First-principles data

With r2SCAN, we obtain for EuAcO2Se (P3m1) a formation energy of -3.02 eV per atom.
With BEEF-vdW, we obtain for NbNi2Si2 (I4/mmm) (compare: mixture) a formation energy in BEEF-vdW of -0.556 eV per atom, a spread of the formation energy over BEEF-vdW's ensemble of 0.147 eV per atom, a spread of the energy above the mixture of its competing phases of 22 meV per atom and a share of the ensemble in which it lies below the mixture of its competing phases of 1 %.
Calculations on normal spinel MgIn2S4 with PBE yield a formation energy of -0.82 eV per atom.
With r2SCAN, we obtain for RbTbZnTe3 (Cmcm) a density of 5.45 g/cm³ and an energy above competing phases of -2 meV/atom.
Calculations on Ta6Co16Si7 (Fm-3m) with r2SCAN yield a density of 10.74 g/cm³, an energy above competing phases of -30 meV/atom, a cohesive energy of 5.86 eV/atom and a states at Fermi level of 0.70 per eV per atom.
With r2SCAN, we obtain for Mg3MnNi2 (Fd-3m) a lead of parallel spins with both orders on one structure of 11.8 meV per magnetic atom, a change of the lead of parallel spins for each 1% more volume of -0.27 meV per magnetic atom, an excess volume of parallel spins over the opposed order of -0.06 % and a size of the moments with parallel spins over that in the opposed order of 1.07.
With r2SCAN+U, we obtain for CaMn2F6 (P-3m1) a volume of 12.2 Å³ per atom.
Calculations on chalcopyrite CuInS2 (I-42d) with r2SCAN+rVV10 yield an energy to give off solid S of 1.10 eV per S atom and a mass that the first step gives off as S of 5.3 %.
Calculations on PtBe4Al (F-43m) with r2SCAN yield a magnetic moment of 0.00 μB per atom.
Calculations on CaCdSn (Pnma) with PBE yield a magnetic moment of 0.00 μB per atom.
Calculations on SbSBr (Pnma) with optB86b-vdW yield a density of 4.86 g/cm³ and an energy above competing phases of -47 meV/atom. As measured, it has a density of 4.94 g/cm³ (298 K, X-ray).
With r2SCAN, we obtain for Ta4WC3 (Cmcm) (non-spin-polarized) a volume of 12.8 Å³ per atom.
With r2SCAN, we obtain for VGa (P4/mmm) a formation energy of -0.30 eV per atom.
Calculations on Ti2RuCuP2 (P-4m2) with r2SCAN+rVV10 yield a formation energy of -0.87 eV per atom.
With r2SCAN, we obtain for Zr2OsPt (Cmcm) (non-spin-polarized) a density of 12.79 g/cm³, a cohesive energy of 7.14 eV/atom and a states at Fermi level of 0.39 per eV per atom.
With r2SCAN+U+rVV10, we obtain for BeMn2Si2O7 (P-42_1m) a magnetic moment of 0.00 μB per atom.
Calculations on inverse spinel NiCo2O4 (Imma) with a Pourbaix diagram (r2SCAN+U, with tabulated energies of ions and oxides) yield a largest share of its atoms other than O and H that dissolve or leave as gas at pH 14 from 0.6 to 1.5 V of 100 %, a volume of the solids with oxygen that it turns into where it is least stable at pH 14 from 0.6 to 1.5 V, over its own of 0.0 and a largest driving force to decompose in water at pH 14 from 0.6 to 1.5 V of 0.09 eV per atom.
With r2SCAN+U, we obtain for CoPtO3 (C2/m) a density of 9.36 g/cm³ and an energy above competing phases of 74 meV/atom.
Calculations on K2MnI6 (P2_1/c) with PBE yield a largest atomic moment of 3.23 μB, a magnetisation of 0.00 T and a lead of parallel spins over the best other order of 0.0 meV per magnetic atom.
With r2SCAN+D3, we obtain for Cd(OH)2 (Cmc21) a formation energy of -1.14 eV per atom. As measured, Cd(OH)2 (P-3m1) has a formation enthalpy of -560.7 kJ/mol (298.15 K, precipitated).
Calculations on KCl3 (P4/mmm) with r2SCAN yield a formation energy of -1.15 eV per atom.
Calculations on AcBiNi2O6 (R3) with r2SCAN+U yield a density of 8.56 g/cm³ and an energy above competing phases of 48 meV/atom.
Calculations on ullmannite-type IrSbSe (P213) with r2SCAN yield a formation energy of -0.55 eV per atom.
With HSE06, we obtain for CsSnI3 (P4/mbm) a theoretical least direct gap of 0.72 eV.